crystal & symmetry & system & functional & remark & result & experiment \\
\hline
Pt3Au2 & R-3m & - & r2SCAN & - & G 43 GPa; Young's modulus E 121 GPa & - \\
TbYSb2 & P4/mmm & - & r2SCAN+rVV10 & 4f levels left out & computed bandgap 0.0 eV & - \\
FeIn31O48 & R-3 & - & r2SCAN & the magnetic order is undecided & maximum atomic magnetic moment μ_max 4.00 μ_B; volume magnetization μ0M 0.06 T; energy gain of the FM state over the most stable alternative spin configuration 0.0 meV per magnetic atom & - \\
Pd13Be11Zn2 & No. 65 & - & PBEsol & - & net spin moment 0.0 Bohr magnetons per atom & - \\
Mg3CdV4F16 & Immm & - & r2SCAN+U & - & G 34 GPa; Young's modulus E 92 GPa & - \\
Ag8Ru8O27 & P-1 & - & r2SCAN & - & compression modulus 69 GPa & - \\
CsY14Ge12Te2 & No. 71 & - & r2SCAN & - & compression modulus 64 GPa & - \\
alpha-cuprous aluminum chloride & - & - & HSE06 & - & computed minimum direct band gap 4.70 eV & optical gap 4.39 eV (powder, diffuse reflectance) \\
Fe8AuB8 & Pmmn & (001) surface, slab: large & r2SCAN & - & DFT-r2SCAN adsorption energy of atomic fluorine 0.31 eV & - \\
α-PbO2-type germanium oxide & No. 60 & - & HSE06 & - & computed minimum direct band gap 4.07 eV; computed band gap including spin-orbit coupling 4.07 eV; density 6.37 g/cm³; formation energy with respect to competing phases 39 meV atom⁻¹ & GeO2 (amorphous): optical gap 5.63 eV; GeO2 (rutile structure, P42/mnm): density 6.279 g/cm³ (298 K); GeO2 (rutile, P42/mnm): band gap 4.68 eV \\
Y7CdF23 & No. 6 & - & r2SCAN & - & hole self-trapping energy 1.68 eV; depth of the hole polaron level 3.72 eV & - \\
RbBa4O4 & No. 139 & - & r2SCAN & - & computed bandgap 0.0 eV & - \\